Calculated properties

La2PdCu3Al4 [P-4m2, No. 115] by r2SCAN -> lattice constant a 4.312 Å, lattice constant c 10.19 Å
CdSnZn2Te4 [I-4, No. 82] by PBEsol -> hole mass (harmonic mean over directions) 0.465 m_e
Ta2WSe2Te4 [P3m1], neutral Ta-on-Te antisite (site 3 of 4), 36-atom cell, from the pure elements by rVV10 -> formation energy 2.35 eV
Mg5Ag6Al [C2/m, No. 12] by r2SCAN -> density of states within about 0.4 eV of the Fermi level 0.255 states/eV per atom
2H-barium nickelate, germanium-on-oxygen substitution (Ge_O), 1 of 18 replaced by r2SCAN (remark: doubtful) -> substitution energy 3.05 eV
VSiSb [P4/nmm, No. 129], (100)-oriented surface, t_film = 3.5 Å by PBEsol -> net magnetic moment 0.55 μB per atom
HfPdCu [P4/nmm], neutral Pd-on-Hf antisite, 24-atom cell by r2SCAN+D3(BJ)-ATM -> density of states within about 0.4 eV of the Fermi level 0.443 states/eV per atom
Sr2PdGa10 [I4/mmm, No. 139], sodium-on-strontium substitution (Na_Sr), 1 of 4 replaced by PET-OMAD-S (machine-learned potential) -> substitution energy 1.58 eV
BeCd3Te4 [I-42m, No. 121], (100)-oriented surface, t_film = 9.4 Å by HSE06 -> mean distance to the nearest neighbour 2.555 Å, distance between the film's outermost nuclei 9.939 Å, shortest distance between two atoms 2.379 Å
Ag5F6 [C2/m, No. 12] by PBEsol -> shortest distance between two atoms 2.261 Å
C49-titanium disilicide by LDA (remark: doubtful: it includes the strain energy of another functional's geometry) -> formation energy -0.68 eV per atom [measured: TiSi2 (Fddd): formation enthalpy -170 kJ/mol (give or take 0.029, by high-temperature calorimetry)]
Cd3ZnS3Se [Amm2, No. 38], neutral sulfur-on-selenium antisite (S_Se), 32-atom simulation cell by TM -> calculated widest gap near the Fermi level 1.024 eV, calculated gap between filled and empty levels 1.024 eV
In6TeS3Se2 [P3m1, No. 156], phosphorus-on-sulfur substitution (P_S) (site 2 of 3), 1 of 9 replaced by r2SCAN+D3(BJ) -> substitution energy 1.91 eV
CoNi3Cu2 [P4mm, No. 99], (110)-oriented surface, t_film = 7.0 Å by HSE06 (remark: doubtful: the cells may be in different spin or electronic states, so their differences needn't come from the stated change) -> net magnetic moment 0.75 μB per atom
ScTi2Sb [Cmcm, No. 63], (110)-oriented surface, t_film = 7.8 Å by PET-MAD-S 1.6 (machine-learned potential) -> surface energy 1.91 J/m²
TiAl2 [Cmmm, No. 65], platinum-on-aluminum substitution (Pt_Al) (site 1 of 3), 1 of 24 replaced by LDA (remark: doubtful: it includes the strain energy of another functional's geometry) -> substitution energy -1.45 eV
NaCl-type indium arsenide, silicon-on-arsenic substitution (Si_As), with 3.7% silicon by r2SCAN -> lattice constant a 5.680 Å, change in volume per atom -0.102 %
Ni4CuAl5 [P4/mmm], (110) surface, 8.2 Å film by PBEsol -> calculated band gap 0.00 eV
D022 vanadium trialuminide [I4/mmm, No. 139] by LDA (remark: doubtful: the average over energy may be far from the value at the Fermi level itself, and can even change the other way) -> density of states within about 0.4 eV of the Fermi level 0.310 states/eV per atom
Ba2LaRuO6 [R-3, No. 148], titanium-on-lanthanum substitution (Ti_La), 1 of 4 replaced by r2SCAN (remark: not the ground state) -> substitution energy 0.72 eV
TiTa2NbC4 [I-4m2, No. 119] by r2SCAN+SOC (remark: doubtful: it includes the strain energy of another functional's geometry) -> formation energy -0.85 eV per atom
Ga4NP2As [Cm], (010) surface, 9.3 Å film by r2SCAN+D4 -> electron affinity 4.17 eV
Ti3Ru2Au [P4/mmm, No. 123], (101)-oriented surface, t_film = 11.6 Å by PBEsol -> surface energy 2.41 J/m²
SrCa2Zn2Si2 [R-3m, No. 166], (11-20)-oriented surface, t_film = 8.3 Å by MACE-MPA-0 (machine-learned potential) -> surface energy 0.80 J/m²